First-principles data

* monoclinic ZrV2S2Se4 (C2, #5): rVV10 magnetic moment per atom 0.24 Bohr magnetons per atom
* Co2FeAl (Fm-3m), -2.4% uniaxial strain along [001]: PBEsol+SOC magnetic moment per atom 1.23 Bohr magnetons per atom [measured: unstrained Co2FeAl (Fm-3m): saturation moment per atom 1.317 μB]
* tetragonal CoPd (P4/mmm, #123): DFT (PBEsol) (remark: not the ground state) magnetic moment per atom 0.00 Bohr magnetons per atom [measured: CoPd (phase not stated): saturation moment per atom 1.16 μB]
* CoAu3 (R-3m): HSE06 hybrid DFT magnetic moment per atom 0.49 Bohr magnetons per atom
* tetragonal Cs2NiF5 (P4/mmm, #123), [001] axis strained uniaxially by -3.6%: rMS-RPBEl magnetic moment per atom 0.00 Bohr magnetons per atom
* cubic Mn3CdN (Pm-3m, #221): DFT (PBEsol) (remark: not the ground state) magnetic moment per atom 0.85 Bohr magnetons per atom
* gamma′-trinickel aluminide, biaxial ε_∥ = +1.2%, (110) plane: r2SCAN+rVV10 magnetic moment per atom 0.22 Bohr magnetons per atom [measured: unstrained Ni3Al (Pm-3m): saturation moment per atom 0.0563 μB (magnetization measurement)]
* orthorhombic Mn6GaSn2Si3 (Cmmm, #65), external pressure of 16 GPa: TM (remark: doubtful) magnetic moment per atom 0.10 Bohr magnetons per atom
* CaRuO4 (I41/a): vdW-DF-cx magnetic moment per atom 0.00 Bohr magnetons per atom
* cubic MoFe2Al (Fm-3m, #225): r2SCAN+SOC (remark: not the ground state; doubtful) magnetic moment per atom 0.83 Bohr magnetons per atom
* L12 CrPd3: WC (remark: not the ground state) magnetic moment per atom 0.66 Bohr magnetons per atom
* Cr6MnCoSn4 (I4mm): r2SCAN meta-GGA (remark: doubtful) magnetic moment per atom 0.67 Bohr magnetons per atom
* monoclinic Ba2V3O9 (P21, #4), biaxial ε_∥ = +1%, (001) plane: BEEF-vdW magnetic moment per atom 0.07 Bohr magnetons per atom
* trigonal V3MoS5Se3 (P3m1, #156): MS-PBEl magnetic moment per atom 0.24 Bohr magnetons per atom
* Pt6AuMn (Fm-3m): HISS (remark: not the ground state) magnetic moment per atom 0.89 Bohr magnetons per atom
* trigonal MoPt2Se4Te2 (P-3m1, #164): HSE06 hybrid DFT magnetic moment per atom 0.28 Bohr magnetons per atom
* tetragonal MgTaCo2 (P4/mmm, #123), biaxial ε_∥ = +1.6%, (001) plane: DFT (PBEsol) magnetic moment per atom 0.00 Bohr magnetons per atom
* tetragonal NiFeSe2 (P-4m2, #115): DFT-LDA (remark: not the ground state) magnetic moment per atom 0.40 Bohr magnetons per atom
* tetragonal Fe7Ga (I4/mmm, #139), biaxial ε_∥ = -1.5%, (110) plane: r2SCAN+rVV10 magnetic moment per atom 2.21 Bohr magnetons per atom
* trigonal VMn3Ge2C2 (P3m1, #156): r2SCAN+rVV10 magnetic moment per atom 0.78 Bohr magnetons per atom
* rhombohedral FePtF6 (R-3, #148): vdW-DF-cx magnetic moment per atom 0.50 Bohr magnetons per atom
* VS2 (R3m): PBEsol+SOC magnetic moment per atom 0.24 Bohr magnetons per atom
* tetragonal Ag2CuRu (I-4m2, #119): HSE06 hybrid DFT magnetic moment per atom 0.53 Bohr magnetons per atom
* MgHg2MnTe4 (P-4m2): TPSS (remark: not the ground state) magnetic moment per atom 0.62 Bohr magnetons per atom